Simulation summary

Q: What does GW (G0W0 from PBE) give for GaPO4 (gallium orthophosphate) [I-4]?
A: The theoretical Eg^dir is 8.191 eV.
Experimentally, GaPO4 (P3121) has a band gap of 7.1 eV.